First-principles data

Crystal	Symmetry	Case	Functional	Remark	Formation energy [eV atom⁻¹]	observed
Al5AsSb4	R3m	-	PET-OMat-S (machine-learned potential)	-	-0.19	-
PbCl2-type barium dichloride	-	-	PBEsol	-	-2.63	formation enthalpy = -858.6 kJ/mol
In6SbAs5	P31m	-	PBEsol	-	-0.16	-
Rb2Mg8YLuSb8	C2/m	-	SevenNet-l3i5 (machine-learned potential)	-	-0.54	-
Ag$_4$Li$_3$Zn	Im$\bar{3}$m	-	PBE+D3(BJ)	doubtful: it includes the strain energy of another functional's geometry	-0.23	-
Sr4Li4Al3Sn	P3m1	-	PBEsol	-	-0.18	-
L12 Pd$_3$Fe	-	-	SevenNet-l3i5 (machine-learned potential)	-	-0.13	formation enthalpy = -63.99 kJ/mol (high-temperature direct synthesis calorimetry)
Pt$_2$AuAg	C2/m	-	LDA	doubtful: it includes the strain energy of another functional's geometry	0.00	-
ZrMo$_3$Se$_3$Te$_5$	Pm	nanosheet, 1 layer	PBE+D3(BJ)	-	-0.37	-
ordered Sb$_2$Se$_{1.5}$Te$_{1.5}$	Pm	-	SevenNet-0+D3(BJ) (machine-learned potential)	-	-0.21	-
TiSi (titanium monosilicide)	P6$_3$/mmc	-	PBEsol	-	-0.41	TiSi (Pnma): formation enthalpy = -39.2 kcal/mol (298 K)
K4BrCl3	Im-3m	-	PBEsol	-	-1.91	-
Si6Ge3CSn2	P1	-	PBEsol	-	0.19	-
CsKSe$_3$	Cm	-	r²SCAN	doubtful: it includes the strain energy of another functional's geometry	-0.94	-
ZrPdSn	F-43m	-	PBE	doubtful: it includes the strain energy of another functional's geometry	-0.74	-
RuNiSi2	P21	-	PBEsol	-	-0.68	-
Co$_2$SbAsS$_2$	P2$_1$	-	PET-OMat-S (machine-learned potential)	-	-0.38	-
ZrMoS4	Cm	sheet, 1 layer	PBE	doubtful: it includes the strain energy of another functional's geometry	-1.10	-
MgSn3O4	Cm	sheet, 1 layer	r²SCAN+D3(BJ)-ATM	doubtful: it includes the strain energy of another functional's geometry	-1.46	-
In$_2$TaVO$_8$	Amm2	-	revPBE	-	-2.12	-
ordered PtGe$_{0.5}$Si$_{0.5}$	Pmn2$_1$	-	PBEsol	-	-0.62	-
TiCo$_2$Hg	Fm$\bar{3}$m	-	LDA	doubtful: it includes the strain energy of another functional's geometry	-0.11	-
Bi2SSeTe	R3m, rhombohedral	-	revPBE+D3(BJ)	doubtful: it includes the strain energy of another functional's geometry	-0.41	-
L1₂-ordered AgPt$_3$	-	-	SevenNet-l3i5 (machine-learned potential)	-	0.03	-